{"compound": "L12 TiAl₃", "system": "applied [110]–[001] shear of +4.5%", "method": "DFT-HSE06", "density of states within about 0.2 eV of the Fermi level [states/eV per atom]": 0.496, "mean Fermi velocity [10⁵ m/s]": 5.673, "energy relative to the unstrained cell [meV/atom]": 7.595, "shear stress [GPa]": 3.745}
{"compound": "Ag₃Al₅", "space_group": "P4mm", "method": "WC", "density of states within about 0.2 eV of the Fermi level [states/eV per atom]": 0.289}
{"compound": "AlB₂", "space_group": "P6/mmm", "method": "DFT (LDA)", "density of states within about 0.2 eV of the Fermi level [states/eV per atom]": 0.122}
{"compound": "FePt₂Ni", "space_group": "P4/mmm", "system": "-2.25% [001] uniaxial strain, lateral dimensions fixed", "method": "r2SCAN+rVV10", "density of states within about 0.2 eV of the Fermi level [states/eV per atom]": 0.591, "mean Fermi velocity [10⁵ m/s]": 4.333, "spin polarisation near the Fermi level [%]": -55.79, "largest spin moment on one atom [μB]": 3.421}
{"compound": "B3AlP3As", "space_group": "Amm2", "system": "at 4.5 GPa", "method": "rSCAN", "density of states within about 0.2 eV of the Fermi level [states/eV per atom]": 0.021}
{"compound": "YCu₂Ga₃", "space_group": "P6/mmm", "method": "MS2", "density of states within about 0.2 eV of the Fermi level [states/eV per atom]": 0.265}
{"compound": "WPt3", "space_group": "P63/mmc", "method": "DFT (LDA)", "density of states within about 0.2 eV of the Fermi level [states/eV per atom]": 0.583}
{"compound": "Mn₃Pt", "space_group": "Pm3̄m", "method": "HISS", "density of states within about 0.2 eV of the Fermi level [states/eV per atom]": 0.271, "spin polarisation near the Fermi level [%]": -25.61, "largest spin moment on one atom [μB]": 3.898, "experiment": "ordered moment 3 μB (for Mn, give or take 0.3, at 77 K, by neutron diffraction, on a powder)"}
{"compound": "Ta₂CO", "space_group": "P3̄m1", "method": "DFT-r2SCAN", "density of states within about 0.2 eV of the Fermi level [states/eV per atom]": 0.345}
{"compound": "Nb2Re3", "space_group": "C2/m", "method": "mBEEF", "density of states within about 0.2 eV of the Fermi level [states/eV per atom]": 0.737}
{"compound": "MgY₃N", "space_group": "Pm3̄m", "system": "(001) biaxial strain, ε = +1.5%", "method": "DFT-HSE06", "remark": "doubtful: the average over energy may be far from the value at the Fermi level itself, and can even change the other way", "density of states within about 0.2 eV of the Fermi level [states/eV per atom]": 0.627}
{"compound": "TiMo₃", "space_group": "Immm", "method": "OFR2", "density of states within about 0.2 eV of the Fermi level [states/eV per atom]": 0.649, "mean Fermi velocity [10⁵ m/s]": 5.015}
{"compound": "cubic V₃Si", "system": "-3% [110] uniaxial strain, lateral dimensions fixed", "method": "r2SCAN+D3(BJ)-ATM", "density of states within about 0.2 eV of the Fermi level [states/eV per atom]": 1.302, "energy relative to the unstrained cell [meV/atom]": 8.976, "uniaxial stress, positive in tension [GPa]": -8.579}
{"compound": "PbSi₆C", "space_group": "P3m1", "method": "v2-sregTM", "density of states within about 0.2 eV of the Fermi level [states/eV per atom]": 0.227}
{"compound": "SrAuSi", "space_group": "P63/mmc", "method": "DFT-r2SCAN", "density of states within about 0.2 eV of the Fermi level [states/eV per atom]": 0.630}
{"compound": "Hf2VPt", "space_group": "P4/mmm", "method": "DFT-HSE06", "density of states within about 0.2 eV of the Fermi level [states/eV per atom]": 0.806, "mean Fermi velocity [10⁵ m/s]": 4.657}